Computed values

| Formula | Space group | Functional | Atomic volume [A^3/atom] | experiment |
|---|---|---|---|---|
| WMo | P4/nmm | PBEsol | 16 | - |
| Mn3CrFe3Co4Si5 | R3m | MACE-MPA-0 (machine-learned potential) | 11 | - |
| monoclinic Y4HfC3N2 | Cm, #8 | r²SCAN | 15 | - |
| monoclinic hafnium platinum silicide (HfPtSi) | P21/m, #11 | PET-OMat-S (machine-learned potential) | 16 | HfPtSi (Pnma): volume 15.91 Å³/atom (diffraction) |
| tetragonal MgZr2In intermetallic | P4/mmm, #123 | HSE06 | 22 | - |
| IrPdNi2Si2 | P4mm | OFR2 | 12 | - |
| orthorhombic W3Ag intermetallic | Immm, #71 | PET-OMat-S (machine-learned potential) | 16 | - |
| tetragonal ordered Pd4Se0.5S0.5 | P-4, #81 | r²SCAN | 15 | - |
| trigonal In2Sn7 intermetallic | P-31m, #162 | r²SCAN | 27 | - |
| cubic potassium tantalum niobium oxide (K2TaNbO6) | Fm-3m, #225 | PBEsol | 13 | - |
| Li2ZnSi | P63/mmc | PBEsol | 15 | Li2ZnSi (P-3m1): volume 16.06 Å³/atom (diffraction) |
| rhombohedral In5N2As2Sb | R3m, #160 | PBEsol | 24 | - |
| orthorhombic Y4CBi2 | Fmmm, #69 | r²SCAN | 27 | - |
| rhombohedral Hf2WAl3 intermetallic | R-3m, #166 | MACE-MPA-0 (machine-learned potential) | 17 | - |
| tetragonal Hf2CoCu intermetallic | P4/mmm, #123 | PBEsol | 16 | - |
| triclinic PtNi2Te3Se2S | P1, #1 | r2SCAN+rVV10 | 21 | - |